trigonal Ba2ZnH6 (P-3m1), biaxially strained by +2.4% in the (0001) plane / r2SCAN+D4 (remark: without LO-TO splitting) / highest-frequency Γ mode without LO–TO splitting: 1208 cm^-1
hexagonal ZnO (zinc monoxide) (P63mc), +1% biaxial (11-20) strain at constant perpendicular cell length / Tersoff (force field) (remark: without LO-TO splitting) / highest-frequency Γ mode without LO–TO splitting: 658 cm^-1
monoclinic Ba3Pd3Zn3Ga2Si (Cm) / PBEsol / bulk modulus B_0: 57 GPa
rhombohedral InFBrI (R3m) / rVV10 (remark: doubtful) / harmonic average of the effective mass of holes over crystal directions: 0.712 m_0
CaSO2 (Aea2) / PBEsol / harmonic average of the effective mass of holes over crystal directions: 1.578 m_0 / Hill shear modulus: 19.08 GPa / VRH Young's modulus: 52.23 GPa / maximum phonon frequency at Γ (simulation cell): 819.8 cm^-1 / ν (Hill average): 0.369 / polycrystalline longitudinal sound velocity: 5.431 km/s
orthorhombic CdHOF (Pmn21) / PBEsol / computed band-gap energy: 1.84 eV
CdTe (Cm) / HSE06 / V/N: 35.4 Å^3/atom; vs expt.: CdTe (F-43m): volume = 34.01 Å³/atom (diffraction)
orthorhombic ordered Cd0.5Mg0.5Se0.5Te0.5 (I212121) / r2SCAN / lowest ω_opt(Γ) (< 0 if imaginary): 47.43 cm^-1 / mean electronic dielectric constant ε_∞: 5.655 / κ_l,avg (300 K): 4.292 W m⁻¹ K⁻¹ / average κ_L at room temperature (isotopically pure): 4.391 W m⁻¹ K⁻¹ / orientationally averaged refractive index in the long-wavelength limit: 2.378
orthorhombic Li2Ag2TiSe4 (C222) / r2SCAN / conduction-band effective mass: 1.46 m_0
trigonal ordered AlP0.5As0.5 (P3m1) / PBEsol (remark: without LO-TO splitting) / highest-frequency Γ mode without LO–TO splitting: 413 cm^-1
orthorhombic BaNi2Si (Pmmn) / optB88-vdW / computed band-gap energy: 0.00 eV
hexagonal AuGaO2 (P63/mmc) / r2SCAN / crystal density: 10.31 g/cm^3 / average nearest-neighbour interatomic distance: 2.020 Å / unit-cell parameter a: 3.003 Å / cell length c: 12.32 Å / mean distance between the gallium site and the 6 closest atoms: 1.996 Å
monoclinic MoRu2 (C2/c) / HSE06 / computed band-gap energy: 0.00 eV
monoclinic Ta2WO8 (Cm), biaxially strained by +2.25% in the (001) plane / PBEsol (remark: doubtful) / computed band-gap energy: 1.13 eV
AgSn4 (I4/mmm) / PET-OMat-S (machine-learned potential) / formation energy: 0.03 eV per atom
AuCu2Zn (Pmmm) / PET-MAD-S 1.6 (machine-learned potential) / formation energy: -0.09 eV per atom
monoclinic InZr2N3 (C2/m) / PBEsol / average DOS within approximately ±0.4 eV of the Fermi level: 0.214 states/eV per atom / maximum phonon frequency at Γ (simulation cell): 558.9 cm^-1
tetragonal ordered Sn0.5Ge0.5O2 (I-4m2), biaxially strained by -0.8% in the (001) plane / SG4 / V/N: 12.1 Å^3/atom
trigonal HfSn2SSe5 (P3m1) / PBEsol / harmonic average of the effective mass of holes over crystal directions: 0.542 m_0
trigonal MgCO3 (magnesium carbonate) (P321), uniaxially strained by +2% along [0001], zero transverse strain / GW (G₀W₀@r2SCAN) / computed minimum direct band gap: 8.617 eV
cubic ScNbCo4 (F-43m), biaxially strained by -1% in the (110) plane / AM05 / average DOS within approximately ±0.2 eV of the Fermi level: 1.279 states/eV per atom
orthorhombic VMoPtNi (Pmmm) / TM / average DOS within approximately ±0.2 eV of the Fermi level: 0.910 states/eV per atom / average Fermi velocity: 3.132 10⁵ m/s
rhombohedral YCrF6 (R-3) / PBEsol+SOC / largest atomic spin magnetic moment: 2.782 Bohr magnetons / largest absolute orbital contribution to an atom's magnetic moment: 0.040 Bohr magnetons
Hf3NbC2N2 (Cmmm) / PBEsol / lowest ω_opt(Γ) (< 0 if imaginary): 87.91 cm^-1
tetragonal ordered Mg0.5Zn0.5Cu (P4/mmm) / HSE06 (remark: doubtful: it includes the strain energy of another functional's geometry) / formation energy: -0.08 eV per atom
trigonal NiBiTe (P3m1) / BEEF-vdW / computed band-gap energy: 0.00 eV
triclinic H2InBr5 (P1) / PET-OMat-S+D3(BJ) (machine-learned potential) / lowest ω_opt(Γ) (< 0 if imaginary): 29.59 cm^-1
tetragonal Au4Cd2Sn3BiSb2 (I-42m) / MACE-MPA-0 (machine-learned potential) / bulk modulus B_0: 62 GPa
tetragonal TiTaMoRu (P4mm) / HSE06 / computed band-gap energy: 0.00 eV
hexagonal Sc3GaO (P63/mmc) / PBEsol (remark: doubtful) / bulk resistivity at room temperature: 119.5 μΩ·cm
rhombohedral MgGeN2 (magnesium germanium nitride) (R3m) / vdW-DF2 / V/N: 12.9 Å^3/atom
Na2ZnSnSTe3 (Cm) / HSE06 / V/N: 33.0 Å^3/atom